First-principles data

TlHgCl3 (Pnma)
functional: BEEF-vdW
calculated min. direct gap: 2.92 eV
experiment: band gap 2.74 eV (single crystal, 292 K, optical absorption edge)

filled skutterudite LaRu4P12
functional: HSEsol
single-crystal elastic constant C33: 348 GPa
single-crystal elastic constant C44: 121 GPa
single-crystal elastic constant C66: 121 GPa

marcasite-type CrSb2
functional: r²SCAN
μ_spin(Cr): 3.08 μ_B
experiment: ordered moment 1.94 μB (marcasite, for Cr, neutron diffraction)

SmNbO4 (C2/c)
functional: GGA-PBE
remark: of the electrons alone, at long wavelengths
refractive index n: 2.17
birefringence: 0.105

zircon (ZrSiO4)
functional: r2SCAN+D3
average volume per atom: 10.9 Å³ per atom
experiment: volume 10.94 Å³/atom (diffraction)

tetragonal Ca12Al14O33 (I-4, No. 82)
functional: PBE0
unit-cell parameter a: 12.007 angstrom
cell parameter along the c axis: 11.907 angstrom

CsCl-type TlBr, structure relaxed with r2SCAN+rVV10
functional: r2SCAN0
calculated bandgap: 3.41 eV
experiment: band gap 2.68 eV

NaCl-type KBr
functional: MS2
single-crystal elastic constant C33: 37.6 GPa
single-crystal elastic constant C44: 5.3 GPa
single-crystal elastic constant C66: 5.3 GPa
experiment: C44 5.08 GPa (rock salt, single crystal)

hexagonal perovskite Ba5Ta4O15
functional: revPBE+D3
formation energy per atom: -3.00 eV per atom

ScCo2 (Fd-3m)
functional: GGA-PBEsol
average volume per atom: 12.8 Å³ per atom
experiment: volume 13.63 Å³/atom (diffraction)

HfPtSn (F-43m)
functional: HSEsol
average volume per atom: 20.7 Å³ per atom
experiment: volume 20.94 Å³/atom (diffraction)

LiF
functional: HSE06+D3
TO phonon frequency at Γ: 337 cm⁻¹
experiment: zone-centre TO phonon 306 cm⁻¹ (295 K, main oscillator of two-oscillator fit, infrared reflectivity oscillator fit)